DFT results

NiAu3 (I4/mmm, #139), Pd_Au (site 3 of 3), 8.33% Pd
functional: r2SCAN+rVV10
remark: doubtful: the cells may be in different spin or electronic states, so their differences needn't come from the stated change
N(E) within ~0.4 eV of E_F: 0.646 states/eV per atom

Ag5Cu4 (C2/m), Pt substituting for Ag (site 2 of 3), 1 in 20
functional: HSE06
N(E) within ~0.4 eV of E_F: 0.248 states/eV per atom

ordered Hg0.125Zn0.875Se (Pm, #6), neutral Va_Zn (site 7 of 7), 32-atom cell, from the pure elements
functional: r2SCAN+D4
E_f: 3.61 eV

tetragonal rutile VO2
functional: HSE12
N(E) within ~0.4 eV of E_F: 0.003 states/eV per atom
max. atomic spin moment m_s: 0.882 μ_B

δ-Pd2Al3(10-10) surface (P-3m1, #164), 18.2 Å film
functional: LDA
N(E) within ~0.2 eV of E_F: 0.294 states/eV per atom

ordered Sn0.5Ge0.5Se2 (P-42c, #112), neutral Va_Ge, 24-atom cell
functional: r2SCAN
computed largest energy gap near the Fermi level: 1.110 eV
computed energy gap between occupied and unoccupied states: 1.110 eV

Rh2Ga2Ge (P-3m1, #164), Si_Ga, 1 in 12
functional: PBEsol
N(E) within ~0.4 eV of E_F: 0.481 states/eV per atom

Ag3Cd2HgP3S12 (C2)
functional: PBEsol
E_f: -0.30 eV per atom

CaZrP(100) surface (P4/nmm, #129), 10.2 Å film
functional: r2SCAN
N(E) within ~0.2 eV of E_F: 0.563 states/eV per atom

Cd3Zn3SeTe5 (P3m1, #156), neutral Va_Te (site 4 of 5), 36-atom cell, from the pure elements
functional: PBEsol
E_f: 2.19 eV

KNa2Cu3P2 (R-3m), Sr substituting for Na, 1 in 8
functional: PBEsol
computed largest energy gap near the Fermi level: 0.584 eV
computed energy gap between occupied and unoccupied states: 0.000 eV

BaMn2Bi2 (I4/mmm)
functional: HSE06
remark: not the ground state
N(E) within ~0.2 eV of E_F: 0.307 states/eV per atom
spin polarisation near the Fermi level: -17.18 %
max. atomic spin moment m_s: 4.511 μ_B
experiment: ordered moment = 3.83 μB (ThCr2Si2-type, single crystal, for Mn, 4 K, single-crystal neutron diffraction)

ordered Hf0.5Ti0.5Ni(010) surface (P21/m, #11), 7.9 Å film
functional: MS1
N(E) within ~0.2 eV of E_F: 0.846 states/eV per atom

Y2LuScS6 (C2/m, #12)
functional: PET-OMat-S (machine-learned potential)
incompressibility: 75 GPa

Ta2Te2Se, sheet
functional: HSE06
electron work function: 4.85 eV

PdCu2Zn3 (P4/mmm, #123)
functional: HSE06
N(E) within ~0.4 eV of E_F: 0.247 states/eV per atom

tetragonal SrCuO2, W_Cu, 1 in 8
functional: r2SCAN+SOC
N(E) within ~0.4 eV of E_F: 0.177 states/eV per atom

Hg3Zn2SeTe4 (Imm2), neutral Hg vacancy (site 2 of 3), 30-atom cell, from the pure elements
functional: N12
remark: doubtful: it includes the strain energy of another functional's geometry
E_f: 1.66 eV

Ta2Nb2MoSe10 (R3m, #160)
functional: HSE06+D3(BJ)
N(E) within ~0.4 eV of E_F: 0.476 states/eV per atom

In7AlPAs7 (Pmm2, #25), neutral P_In (site 4 of 7), 32-atom cell, from the pure elements
functional: MS1
remark: doubtful: it includes the strain energy of another functional's geometry
E_f: 2.36 eV

CdHg2Se2Te(100) surface (Cmc21, #36), 6.6 Å film
functional: HSE06
electron affinity χ: 3.83 eV

SrMgSe2 (R-3m, #166)
functional: HSE06
computed E_g: 3.19 eV

orthorhombic BaGe2, Bi_Ge (site 1 of 3), 1 in 32
functional: r2SCAN
unit cell dimension a: 9.156 Å
lattice constant b: 6.872 Å
lattice constant c: 11.75 Å
average distance from the dopant site to its 3 nearest neighbors: 2.828 Å
lattice volume change on a per-atom basis: 0.610 %

RbCrS2O8 (P-3)
functional: EV93
computed largest energy gap near the Fermi level: 2.316 eV
computed energy gap between occupied and unoccupied states: 2.316 eV